La$_9$Al$_3$N$_2$ (space group No. 164) / DFT-r2SCAN (remark: the magnetic order is undecided) / maximum on-site magnetic moment: 0.05 μB / μ$_{0M}$: 0.04 T / absolute spin polarisation at the Fermi level: 2 %
γ-TeO2 (space group P212121), (011) surface / band alignment (HSE06, as a correction to r2SCAN) (remark: about 0.6 eV less on a face of like energy) / HSE06 valence band offset (hole barrier) from cubic SiC: 0.32 eV / HSE06 limiting barrier height for carriers from cubic SiC at the most stable facet: 0.32 eV
orthorhombic Zr$_3$N$_4$, H interstitial (H$_{\mathrm{i}}$) / the study of a defect (r2SCAN, against HSE06's band edges) / defect formation energy E$_f$ (E$_F$ at midgap, most favorable chemical potentials): 0.68 eV
SrIrAl$_4$Si$_2$(102) surface (space group No. 123) / DFT-r2SCAN / surface energy γ: 1.04 J m⁻²
V$_3$Ni$_4$As$_4$ (space group No. 6) / DFT-r2SCAN / modulus of rigidity: 72 GPa / Young's modulus (Y): 184 GPa
Cu$_7$Al (space group No. 225) / DFT-r2SCAN / mean energy for a set of vacant lattice sites: 1.05 eV
SrNdCrO$_4$(110) surface (space group No. 107) / the study of adsorption in HSE06+D4 (starting from r2SCAN's structures) / OH adsorption energy (HSE06+D4): -0.71 eV
GaSiO$_3$(100) surface (space group No. 88) / DFT-r2SCAN / ionization potential (IP): 5.63 eV
Tl$_2$CdTe$_2$ (space group No. 14) / DFT-r2SCAN / V/N: 34.9 Å3/atom
Ca$_{24}$Co$_5$TiO$_{36}$ (space group No. 147) / r2SCAN+U (remark: the magnetic order is undecided) / net magnetization: 0.02 μB per atom
Cd$_5$Te$_4$S (space group No. 160) / r2SCAN+rVV10 / Wulff shape flatness: 1 / average surface energy of the equilibrium crystal shape: 0.36 J m⁻²
Zr4AlC3 (space group P63/mmc) / DFT-PBEsol / theoretical density: 5.95 g/cm³ / formation energy ΔE$_{cp}$ relative to the most competing phases: 7 meV per atom / D(E$_F$): 0.21 per eV per atom
Cs$_4$AuCl$_3$(214) surface (space group No. 123), slab: large / the study of adsorption in HSE06+D4 (starting from r2SCAN+rVV10's structures) / CO adsorption energy (HSE06+D4): -0.22 eV
AgSn$_2$As$_3$(010) surface (space group No. 9) / r2SCAN+rVV10 / surface energy γ: 0.67 J m⁻²
CuZnSb(110) surface (space group No. 216) / DFT-r2SCAN / surface energy γ: 0.67 J m⁻²
Mg4HfTa7N12 (space group P-31m) / DFT-r2SCAN / formation energy from the elements: -1.46 eV per atom
MgZrO$_3$ (space group No. 161), Br interstitial (Br$_{\mathrm{i}}$) / the study of a defect (r2SCAN, against HSE06's band edges) / defect formation energy E$_f$ (E$_F$ at midgap, most favorable chemical potentials): 6.82 eV / interstitial formation energy at mid-gap (elemental reference): 5.74 eV
Y$_2$CrSbO$_7$ (space group No. 74) / r2SCAN+U / formation energy from the elements: -2.97 eV per atom
alpha-CaAlF$_5$ (space group No. 15) / DFT-r2SCAN / bulk modulus: 86 GPa
carlfriesite (CaTe$_3$O$_8$) / DFT-r2SCAN / hole polaron level above the VBM: 1.27 eV / hole self-trapping energy: 0.41 eV / O-centered hole polaron level depth: 0.00 eV
Bi$_3$OTe$_3$ (space group No. 176) / HSE06 with spin-orbit coupling / theoretical bandgap: 0.00 eV
CaGaO(BO$_3$) (space group No. 37), gap: HSE06, wavelength: 589, thickness: 500 / r2SCAN with independent particles and HSE06's gap, at 589 nm / index of refraction at λ = 589 nm (if hν is below the direct bandgap): 1.64 / birefringence Δn at 589 nm for a photon energy below the direct gap: 0.030
Er3CuGa2Al3 (space group P-62m) / DFT-r2SCAN / modulus of rigidity: 64 GPa / Young's modulus (Y): 156 GPa
CuAu-I-type Ga$_2$SbAs / r2SCAN+rVV10 / modulus of rigidity: 40 GPa / Young's modulus (Y): 99 GPa
InSnTe (space group No. 166) / r2SCAN+rVV10 / theoretical density: 5.58 g/cm³ / formation energy ΔE$_{cp}$ relative to the most competing phases: 16 meV per atom / cohesive energy of the solid: 3.15 eV per atom
AgInMo$_2$O$_8$(203) surface (space group No. 15) / DFT-r2SCAN (remark: perhaps lowered by a distortion) / surface energy γ: 0.47 J m⁻²
double perovskite Sr$_2$CoTeO$_6$ / DFT-HSE06 / theoretical smallest direct band-gap energy E$_g$,dir: 3.14 eV
Nb$_3$W$_2$Mo$_4$ (space group No. 164) / DFT-r2SCAN (remark: +3.32 eV and +3.10 eV on other faces) / r2SCAN-calculated ΔΔE_ads(C − O): 2.91 eV
Y$_{24}$Cu$_7$CrO$_{48}$ (space group No. 2) / r2SCAN+U / theoretical density: 5.46 g/cm³ / formation energy ΔE$_{cp}$ relative to the most competing phases: 61 meV per atom
BaGeTeO$_6$ (space group No. 188) / DFT-HSE06 / theoretical bandgap: 4.99 eV
VW(111) surface (space group No. 65) / the study of adsorption in BEEF-vdW (on RPBE's structures) / Bayesian error estimate σ for the adsorption energy of oxygen (BEEF-vdW): 0.19 eV / Bayesian error estimate σ for the adsorption energy of nitrogen (BEEF-vdW): 0.15 eV / BEEF-vdW ensemble standard deviation of E$_{ads}$(N) − E$_{ads}$(O): 0.21 eV
IrSbS (space group No. 29) / DFT-HSE06 / V/N: 18.4 Å3/atom [expt.: volume 18.23 Å³/atom (diffraction)]